DFT results

Cu₃PSe₃S in Cm
functional: the study of doping limits (r2SCAN, against HSE06's band edges)
E_C − E_F at the n-type doping limit: 0.55 eV
p-type doping limit above the VBM: -1.01 eV
higher of the two doping limits, each measured into the gap from its band edge: 0.55 eV

Li₄Sc₃Zr₇Ir₈Cu₃Sn₆Sb₄ in Cm
functional: r2SCAN
net magnetic moment μ: 0.0 μB per atom

BaHSi₂B₂O₈F in Cm
functional: r2SCAN
r2SCAN high-frequency relative permittivity: 2.75

Se5S in P1, (11-1) surface
functional: r2SCAN+rVV10
surface energy σ: 0.2 J/m²

Ba₂Ca₂Cu₃O₈ in I4/mmm
functional: r2SCAN
shear modulus: 58 GPa
elastic modulus: 148 GPa

Rb₂Sc₂HfO₆ in P6₃/mcm
functional: r2SCAN
net magnetic moment μ: 0.0 μB per atom

Ba₂ZnN₂(110) slab in I4/mmm
functional: r2SCAN
surface energy σ: 0.4 J/m²

Cd₃BeO₄ in Pmn2₁
functional: r2SCAN
hydrogenic donor binding energy: 27.3 meV
orbit radius of a donor electron in the hydrogenic model: 25.2 Å
effective static dielectric constant seen by a point charge: 10.4

ScAl₇O₁₂ in R3̄
functional: r2SCAN
E_f: -3.3 eV per atom

USbO₅ in C2/c
functional: r2SCAN+U
incompressibility: 189 GPa

ZnBeF₄ in Pnma
functional: r2SCAN
net magnetic moment μ: 0.0 μB per atom

NiPt₂Be₃ in P3̄m1
functional: r2SCAN
incompressibility: 213 GPa

V3WRe4OsAl in I4/mmm, (118) surface
functional: r2SCAN
surface energy σ: 3.4 J/m²

AgAu₂Zn₂ in C2/m
functional: r2SCAN
net magnetic moment μ: 0.0 μB per atom

CaAc₂ZrTe₆ in P2₁/c
functional: HSE06
calculated minimum direct band gap: 1.29 eV

Bi₄In₂S₉ in P3̄c1
functional: HSE06
calculated band-gap energy: 1.3 eV

Li8Ca5MgSi4N12 in C2/m
functional: an estimate of Ce³⁺'s light (PBEsol ΔSCF and a learned potential's force constants)
Ce(III) luminescence Stokes shift (est.): 0.24 eV
estimated spectral width of each of the two luminescence bands of trivalent cerium at 300 K: 198 meV

ZnBeAlPN₄ in P2₁/c
functional: r2SCAN
net magnetic moment μ: 0.0 μB per atom

NiAl₃Si₂O₁₀ in P1̄
functional: r2SCAN
shear modulus: 113 GPa
elastic modulus: 282 GPa

Ca₁₅Sn(CN₂)₁₆ in R3̄m
functional: B3LYP
average volume per atom: 15 Å3/atom

NaYBr4 in P2/c
functional: r2SCAN
shear modulus: 8 GPa
elastic modulus: 22 GPa

Y₂Zn(201) slab in Pnma
functional: r2SCAN
surface energy σ: 1.2 J/m²

Cu₃AsSe₄(102) slab in I4̄2m
functional: RPBE
RPBE ΔE_ads(*H): -0.17 eV
RPBE ΔE_ads(*S): 0.42 eV
RPBE adsorption energy of H relative to that of S: -0.59 eV

Cu6PdO8 in Immm, (100) surface
functional: r2SCAN
workfunction: 5.1 eV

RhPtSi2 in P21/m
functional: r2SCAN
calculated density: 10.20 g/cm3
energy relative to competing phases: -34 meV atom⁻¹
cohesion energy: 5.94 eV per atom
electronic density of states at the Fermi level N(E_F): 0.14 per eV per atom

Ba₅Al₄Ge₂O₇ in P3̄1c
functional: HSE06
calculated band-gap energy: 0.8 eV

Th₃GeSi₄ in Amm2
functional: r2SCAN
incompressibility: 98 GPa

NaPd₃O₄ in Pmmm
functional: r2SCAN
net magnetic moment μ: 0.0 μB per atom

ZnUO₄ in Imma
functional: r2SCAN
net magnetic moment μ: 0.0 μB per atom

Hg₄CdTeSe₄ in I4̄m2
functional: r2SCAN+rVV10
average volume per atom: 30 Å3/atom

Sr3Hf2Ta2N8 in C2/m
functional: r2SCAN
average volume per atom: 14 Å3/atom

CuMn₂CrO₆ in C2/m
functional: r2SCAN
calculated density: 4.40 g/cm3
energy relative to competing phases: 64 meV atom⁻¹
cohesion energy: 4.93 eV per atom